Calculated properties

Formula	Space group	System	Theory	Remark	Result	measured
Ge₈SSe₇	Pm, No. 6	-	HSE06@PBE	-	calculated smallest direct gap 1.277 eV	-
Al₂FeO₄	I4₁/amd, No. 141	-	PBE+U	-	volume 10.0 Å³/atom	Al2FeO4 (Fd-3m): volume = 9.69 Å³/atom (diffraction)
W₂NbTaSe₈	P6̄m2, No. 187	-	PBE+D3(BJ)	-	elastic constant C33 71.48 GPa; elastic constant C44 16.29 GPa; Poisson's ratio (Hill average) 0.233	-
NiCo₂Fe₂	I4mm, No. 107	+1.2% [110]/[001] shear strain	EAM (force field)	-	energy relative to the unstrained cell 0.619 meV/atom; shear stress 1.456 GPa	-
PtTa₃Si₄	Pm, No. 6	(001) plane strained biaxially by +2%	DFT (PBEsol)	-	longest distance from Pt to its first shell of neighbours 2.414 Å; strain normal to the (001) plane -2.783 %	-
fcc Au	-	-	LAK	-	volume 19.3 Å³/atom	volume = 16.88 Å³/atom (293 K, diffraction)
HfZrSi4	Pmma	+1% biaxial strain in the (010) plane	LAK	-	density of states within about 0.4 eV of the Fermi level 0.223 states/eV per atom	-
AlScN₂	R3m, No. 160	(101̄0) plane strained biaxially by -0.75%	DFT (PBEsol)	-	lattice constant a 3.258 Å; lattice constant c 16.06 Å; density 3.396 g/cm³; mean distance to the nearest neighbour 1.940 Å; shortest distance from N to its first shell of neighbours 1.887 Å; longest distance from N to its first shell of neighbours 2.111 Å	-
AuCs₃Se	P6₃/mmc, No. 194	-	rSCAN	-	calculated band gap 2.03 eV	-
K2WCl6	Fm-3m	-	DFT (PBE)	-	volume 27.7 Å³/atom	-
Cu₂SrSb₂	P4/nmm, No. 129	(001) plane strained biaxially by -1%	revTPSS	-	density of states within about 0.2 eV of the Fermi level 0.286 states/eV per atom	-
Mn₂Cd₂SeTe₃	P3m1, No. 156	-	WC	-	density of states within about 0.2 eV of the Fermi level 0.285 states/eV per atom; spin polarisation near the Fermi level -6.50 %; largest spin moment on one atom 4.499 μB	-
MoSSe	P-6m2	-	rVV10	-	volume 19.9 Å³/atom	-
ZnCd₄Se₄Te	R3m, No. 160	uniaxial strain ε = +2% along [0001]	Stillinger-Weber (force field)	-	energy relative to the unstrained cell 2.579 meV/atom; uniaxial stress, positive in tension 1.507 GPa	-
SnPb₂SSe₂	Immm, No. 71	-	DFT (PBE)	-	lowest optical phonon at the zone centre (negative if imaginary) -95.91 cm⁻¹	-
TiNiF₆	Fm3̄m, No. 225	at the lattice parameters of NiZrF₆	DFT (PBE)	-	net magnetic moment 0.25 μB/atom	-
Cd₅S₃Se₂	R3m, No. 160	(0001) plane strained biaxially by +2%	r2SCAN meta-GGA	without LO-TO splitting	highest zone-center phonon frequency 285 cm-1	-
Ru	Im3̄m, No. 229	-	DFT (PBEsol)	-	density of states within about 0.2 eV of the Fermi level 1.872 states/eV per atom; mean Fermi velocity 3.812 10⁵ m/s	-
SnFe₂PbO₆	P4/mmm, No. 123	external pressure of 1.5 GPa	r2SCAN meta-GGA	-	net magnetic moment 0.73 μB/atom	-
CoPS₃	C2, No. 5	-	rVV10	not the ground state	spin polarisation near the Fermi level 4.36 %	-
HfMo3N4	P2/m	-2% biaxial strain in the (001) plane	MACE-MPA-0 (machine-learned potential)	-	energy relative to the unstrained cell 16.38 meV/atom; mean in-plane stress, positive in tension -13.04 GPa	-
Al₂GaSc₂N₅	R3̄m, No. 166	-	r2SCAN meta-GGA	-	mean electron effective mass 0.43 m_e	-
Zr₃PbO₄F₆	Fm3̄m, No. 225	external pressure of 8 GPa	AM05	-	calculated band gap 2.66 eV	-
Hf₂ZnCaO₆	P4/mmm, No. 123	-	DFT (PBEsol)	doubtful	formation energy -2.71 eV/atom	-